First-principles data

| crystal | space group | system | theory | result | experiment |
|---|---|---|---|---|---|
| LaAg3S3 | R-3, #148 | - | r2SCAN | net spin moment 0.0 μB per atom | - |
| PdSn | P63/mmc | - | r2SCAN | ΔEf -0.5 eV atom⁻¹ | - |
| Y4Mg3Sn | Im-3m, #229 | - | r2SCAN | average volume per atom 27 Å³/atom | - |
| K3AsSe3 | P213, #198 | - | r2SCAN+rVV10 | net spin moment 0.0 μB per atom | - |
| Rb2ThMo3O12 | C2/c | - | r2SCANh | average volume per atom 16 Å³/atom | volume = 16.41 Å³/atom (293 K, diffraction) |
| Sr2P2Se6 | P21/c, #14 | - | HSE06 | calculated smallest direct gap 3.18 eV; calculated band-gap energy (incl. SOC) 3.16 eV | - |
| LuPaO4 | P4/mmm | - | r2SCAN | shear modulus 95 GPa; Young's modulus (Y) 249 GPa | - |
| Li6Sr2Mg | P-3m1, #164 | - | r2SCAN | spin polarization of the current (negative for minority spin) 0.00 %; smallest unscreened plasma frequency for any polarisation direction 3.52 eV; plasma frequency maximized over polarization directions 3.78 eV; ρ0λ 21.4 10⁻¹⁶ Ω m²; resistivity–mean free path product along the most favorable axis 20.2 10⁻¹⁶ Ω m²; product of bulk resistivity and mean free path along the least favourable axis 22.0 10⁻¹⁶ Ω m² | - |
| BaCoO2 | P3121, #152 | - | r2SCAN+U | density ρ 5.63 g/cm3; energy above the convex hull of competing phases -2 meV/atom | - |
| Zr3ON | R-3, #148 | - | r2SCAN | density ρ 6.99 g/cm3; energy above the convex hull of competing phases 38 meV/atom; cohesive energy Ec 6.89 eV atom⁻¹; density of states at the Fermi level 0.50 per eV per atom | - |
| ThMg | Pm-3m, #221 | (310)-oriented surface | r2SCAN | E_vac − EF 3.3 eV | - |
| SbS | P-3m1, #164 | - | vdW-DF-cx | ΔEf -0.2 eV atom⁻¹ | - |
| Sn2WO5 | P21/c, #14 | - | r2SCAN+rVV10 | shear modulus 18 GPa; Young's modulus (Y) 45 GPa | - |
| ScZr2N3 | Immm, #71 | - | r2SCAN | ΔEf -2.1 eV atom⁻¹ | - |
| BaSrCoN2 | C2/m, #12 | - | r2SCAN | ΔEf -0.6 eV atom⁻¹ | - |
| ThHg6 | P4/mmm, #123 | - | r2SCAN | ΔEf -0.2 eV atom⁻¹ | - |
| CuPt-ordered GaAlAs2 | - | - | r2SCANh | high-frequency relative permittivity 9.24; wavenumber of the lowest optical phonon at the Γ point 72 cm⁻¹; highest zone-centre phonon wavenumber with the longitudinal-optical (LO) correction 391 cm⁻¹ | - |
| Ba10Ge7O3 | P-6m2 | - | r2SCAN+rVV10 | K0 41 GPa | - |
| Sc3CrO6 | R-3 | (21-31) surface | r2SCAN | surface energy γ 1.5 J m-2 | - |
| TiNiP2 | P63/mmc, #194 | - | r2SCAN | spectral width of the hyperbolic region 0.00 eV; C* 8; L* value 73; CIELAB red–green component 5; color coordinate b* 6; minimum ħω_p over polarizations 3.74 eV | - |
| SrCuScS3 | Cmcm, #63 | - | r2SCAN | average volume per atom 20 Å³/atom | - |
| Mg2GeSiN4 | I-42m, #121 | - | r2SCAN | ΔEf -0.9 eV atom⁻¹ | - |
| K4BeAs2 | R-3m, #166 | - | an optimally tuned hybrid (PBE-based, with a spin-orbit correction) | calculated Eg,dir − Eg,fund (OT hybrid functional) 0.00 eV | - |
| Ba4Sn2Bi5 | P2/m, #10 | (001)-oriented surface | r2SCAN+rVV10 | surface energy γ 0.5 J m-2 | - |